MACE-MPA-0+D3(BJ) (machine-learned potential) run on GeSiO4 in C2/c finished: average volume per atom = 15 Å3/atom
PBE run on CrTe2, freestanding sheet, -0.8% uniaxial strain along a shortest lattice vector finished: net magnetization = 0.8 μB/atom
r²SCAN run on Pd2CoFe2 in I4mm finished: D(E) averaged from about 0.2 eV below to about 0.2 eV above E_F = 0.581 states/eV per atom, near-E_F spin polarization = -61.51 %, maximum atom-resolved spin moment = 3.341 μB
AM05 run on MoNiBa2Se6 in Fm-3m finished: D(E) averaged from about 0.2 eV below to about 0.2 eV above E_F = 0.874 states/eV per atom, near-E_F spin polarization = 15.84 %, maximum atom-resolved spin moment = 0.515 μB
optB86b-vdW+U run on NiKP3O9 in R3 finished: net magnetization = 0.1 μB/atom
PET-OMAD-S (machine-learned potential) run on Pt2RuTe6 in C2/m (remark: without LO-TO splitting) finished: highest phonon wavenumber at q = 0 (without LO–TO splitting) = 198 cm⁻¹
PET-MAD-S 1.6 (machine-learned potential) run on KScZn2F8 in Cm finished: frequency of the lowest Γ-point optical mode (negative values denote imaginary frequencies) = -103.9 cm⁻¹
PBEsol run on Ti2WHf3N6 in C2/m finished: theoretical bandgap energy = 0.0 eV
HSE06@PBE run on ordered W0.5Mo0.5Se2 in P-6m2, +2% biaxial strain in the (0001) plane finished: theoretical bandgap energy = 1.2 eV [observed: W0.5Mo0.5Se2 (monolayer, P63/mmc): optical gap = 1.57 eV (monolayer, 300 K, photoluminescence)]
CHGNet 0.3.0 (machine-learned potential) run on Hf3TaN4 in R-3m, at 1.5 GPa finished: average volume per atom = 11 Å3/atom
PBEsol run on NiCo2RuSi8 in Cmmm, at 10 GPa finished: D(E) averaged from about 0.4 eV below to about 0.4 eV above E_F = 0.301 states/eV per atom
PBE run on Hf2GeSiO8 in I-4 finished: electron band mass = 1.24 mₑ